crystal  space group  case  theory  remark  calculated smallest direct gap [eV]  experiment
La2RuTiO6  Fm-3m  -  DFT-r2SCAN  -  1.199  -
W2SSe3  P-6m2  -  GFN1-xTB (tight binding)  -  1.123  -
Na2O  Pn-3m  under 2 GPa  DFT (LDA)  -  0.721  -
TiO2  Pnma  -4.5% biaxial strain in the (001) plane  GLLB-SC  -  5.347  unstrained TiO2 (anatase, I41/amd): smallest direct gap 3.98 eV (experiment quoted from earlier work)
half-Heusler ScPtSb  -  -  DFT-r2SCAN  -  1.111  -
In3SbTe6  -  nanosheet  optB86b-vdW  doubtful: the gap is so narrow that the bands may be crossed or inverted  0.543  -
W4S3Se5  P3m1  +2% biaxial (0001) strain at constant perpendicular cell length  GFN1-xTB (tight binding)  -  1.302  -
InGaN2  R3m  -3.6% biaxial (0001) strain at constant perpendicular cell length  HSE06@PBE  -  1.232  In0.5Ga0.5N (alloy, wurtzite, P63mc): band gap 1.75 eV (film, 295 K, optical absorption)
Mg3CdS4  P-43m  biaxial ε_∥ = -4.5%, (111) plane  PBE0@PBE  -  4.345  -
zinc-blende HfC  F-43m  +2.4% uniaxial strain along [111], other dimensions held  PBE0@PBE  doubtful: the step to a band edge, which was taken from another method's bands, may not hold here  1.568  -
Li2CdZnP2  R3m  -1% biaxial strain in the (0001) plane  WC  -  0.960  -
rock-salt MgTe  -  -  HSE06@PBE  -  2.930  MgTe (F-43m): band gap 3.5 eV (quoted in the Experimental column of Table 1)
cubic CsPbBr3  Pm-3m  biaxial ε_∥ = +1.5%, (001) plane  GW (G0W0 from PBE)  -  2.286  -
Cs2O  R-3m  biaxial ε_∥ = -1%, (0001) plane  HSE06@PBE  -  2.354  unstrained Cs2O (R-3m): smallest direct gap 2.2 eV (powder, 4.2 K, optical absorption)
CdSn5O6  Cm  uniaxial strain ∥ [100]: +0.75%  HSE06+D3(BJ)  -  1.900  -
melilite-type Ba2MgGe2O7  -  -  PBE0@PBE  -  6.396  -
Ba2LaSbO6  C2/m  at 3 GPa  HSE06@PBE  -  6.136  -
Cd5HgTe6  P3m1  -  HSE06+D3(BJ)-ATM  -  1.167  -
In2Al2N3As  Cm  uniaxial strain ∥ [010]: +2.4%  LAK  doubtful: the gap is so narrow that the bands may be crossed or inverted  0.118  -
BaSrTi2O6  P4/mmm  -  DFT-r2SCAN  -  2.314  BaSrTi2O6 (alloy, Pm-3m): smallest direct gap 3.96 eV (film, optical transmittance)
NaPO3  R3m  in the AgPO3 lattice  HSE06@PBE  -  4.986  -
In3Al5P8  Cm  -  HSE06@PBE  -  2.330  -
GeBi2Se2Te2  -  nanosheet  DFT-HSE06  -  1.068  -
PbMg2SeTe2  Imm2  uniaxial strain ∥ [010]: +2%  HSE06@PBE  -  2.176  -